Calculated properties

At the DFT-r2SCAN level, Nb7O17 [C2/c, monoclinic] shows an energy of formation of -2.87 eV per atom.

At the DFT-r2SCAN level, BaPdIn4 [Cmcm, orthorhombic] shows a volume of 26.1 Å³ per atom.

According to DFT-r2SCAN, RuIr3 [P6_3/mmc, hexagonal] has a bulk modulus of 370 GPa. Measurements on Ir0.75Ru0.25 (alloy, Fm-3m) find a bulk modulus of 332 GPa (X-ray diffraction in a diamond anvil cell).

At the r²SCAN+rVV10 level, LiBiS2 [Pnnm, orthorhombic] shows a net moment of 0.00 μB per atom.

According to r²SCAN+rVV10, AgAu2BiO [P-1, triclinic] has a net moment of 0.00 μB per atom.

At the r²SCAN+D4 level, C15H7N5Se [P2_1, monoclinic] shows a volume of 10.6 Å³ per atom.

At the r²SCAN, quasi-harmonic to first order level, NaMgScWO6 [P2_1, monoclinic] shows a thermal expansion along c at 300 K by r2SCAN of 13.4 10⁻⁶/K.

According to r²SCAN+U+rVV10, Cr2Ru2O11 [R-3m, rhombohedral] has a largest atomic moment of 0.87 μB, a magnetisation of 0.00 T and a lead of parallel spins over the best other order of -115.7 meV per magnetic atom.

According to DFT-r2SCAN, BaLa2SnTe2 [P-3m1, trigonal] has a shear modulus of 25 GPa and a Young's modulus of 63 GPa.

At the r²SCAN+rVV10 level, SrNbSe3 [Pnma, orthorhombic] shows an energy of formation of -1.41 eV per atom.

According to HSE06+D3, SnNbF6 [Cmce, orthorhombic] has a computed band gap of 3.71 eV.

According to DFT-HSE06, Cu2CrO5 [I4_1/a, tetragonal] has a volume of 11.7 Å³ per atom.

According to r²SCAN+rVV10, Lu2SnO4 [P212121] has a volume of 14.3 Å³ per atom.

According to DFT-r2SCAN, a (101) slab of BeB2O4 [I-42d, tetragonal] has a surface energy of 0.88 J/m².

At the r²SCAN+U level, Cs2BiCu3F11 [Cm] shows a density of 4.97 g/cm³ and an energy above competing phases of 35 meV/atom.

According to r²SCAN+U, FeAlRh2O6 [Pmma] has a computed band gap of 1.35 eV.

At the DFT-r2SCAN level, Cr2Ga3Si [C2/m, monoclinic] shows a volume of 15.4 Å³ per atom.

At the r²SCAN+rVV10 level, SnWO3 [Cmcm, orthorhombic] shows a net moment of 0.00 μB per atom.

At the DFT-r2SCAN level, Nb6Si4H [Pm, monoclinic] shows an energy of formation of -0.64 eV per atom.

According to r²SCAN+rVV10, RuTaO5 [P-1, triclinic] has a density of 7.72 g/cm³, an energy above competing phases of 21 meV/atom and a cohesive energy of 6.27 eV/atom.

At the r²SCAN+U with spin-orbit coupling level, MnSbO(BO3) [Pnma, orthorhombic] shows a canting angle of 0.19 ° and a weak moment per magnetic atom of 0.016 μB.

According to r²SCAN+rVV10, YNbPd2Se5 [Pmm2, orthorhombic] has an energy of formation of -1.01 eV per atom.

At the r²SCAN+DMFT at 600 K with a fixed double counting level, Sc3Ti3Mn6Ge4Si2 [P-62m, hexagonal] (double counting: fixed, bands: r2scan, kelvin: 600) shows a magnetic ions' share of the states at the poorer edge of the gap by DMFT, taken as 0 if there is no gap or a wide band sets it of 0.00 %.

At the DFT-r2SCAN level, TiPd3Si3 [P6_3/mmc, hexagonal] shows a net moment of 0.00 μB per atom.

At the r²SCAN+rVV10 level, NaBiO2 [Cc, monoclinic] shows a volume of 15.2 Å³ per atom. Measurements on NaBiO2 (C2/c) find a volume of 15.60 Å³/atom (diffraction).

At the DFT-r2SCAN level, the (0001) surface of Hf2CdB3 [P-3m1] shows a work function of 4.52 eV.

At the DFT-r2SCAN level, AuBO2 [P2_1, monoclinic] shows an energy of formation of -1.55 eV per atom.

At the DFT-r2SCAN level, CuSi2 [I-4m2] shows an energy of formation of 0.04 eV per atom.

At the r²SCAN+rVV10 level, Au2VSb [P2_1/m, monoclinic] shows a net moment of 0.00 μB per atom.

According to DFT-r2SCAN, a (101) slab of MgPdW2O8 [P4_2/mmc, tetragonal] (remark: may be polar) has a surface energy of 0.54 J/m².

At the DFT-HSE06 level, Na2Ba5Sr10Si32 [P1, triclinic] shows a computed least direct gap of 1.30 eV and a computed band gap with spin-orbit coupling of 1.19 eV.

At the r²SCAN+U level, a (100) slab of Ti2TaO6 [C2/m, monoclinic] shows a surface energy of 1.26 J/m².